Calculated properties

compound	symmetry	case	functional	volume [Å³/atom]	measured
TaGe2	P6222, #180	+1.5% isotropic strain within the (0001) plane	PW91	17.0	unstrained TaGe2 (P6222): volume 15.79 Å³/atom (diffraction)
FeCoNi2	R3m, #160	-	EAM (force field)	11.3	-